| Formula | Space group | System | Theory | Result | experiment |
|---|---|---|---|---|---|
| monoclinic C2P2O6S2 | C2/c, No. 15 | pressure: 6 GPa | HSE06+D3 | volume 12.5 Å³ per atom | - |
| PbZrO3 | Amm2 | +0.75% uniaxial strain along [001] | GGA-PBEsol | volume 14.5 Å³ per atom | unstrained PbZrO3 (Amm2): volume 14.36 Å³/atom (diffraction) |
| GeF4 | C2/c | +3% biaxial strain in the (010) plane, other dimensions held | HSE06+D3 | computed band gap 8.36 eV | - |
| monoclinic Ge2SnSSe2 | C2, No. 5 | C2 atomic arrangement with 50% mixed pairs | PET-OMAD-S (machine-learned potential) | volume 22.6 Å³ per atom | - |
| monoclinic SnIBr2 | C2/m, No. 12 | - | HSE06+D3 | mean electron effective mass 0.91 electron masses | - |
| NiRu3Co2 | Amm2 | - | r2SCAN meta-GGA | volume 12.3 Å³ per atom | - |
| cubic ZnFeMnMo | F-43m, No. 216 | - | WC | density of states within about 0.2 eV of the Fermi level 0.915 states/eV per atom; mean Fermi velocity 1.819 10⁵ m/s; spin polarisation near the Fermi level -80.89 %; largest spin moment on one atom 0.771 μB | - |
| rhombohedral Sn3GeSe4 | R3m, No. 160 | - | PET-MAD-S 1.6 (machine-learned potential) | formation energy -0.36 eV per atom | - |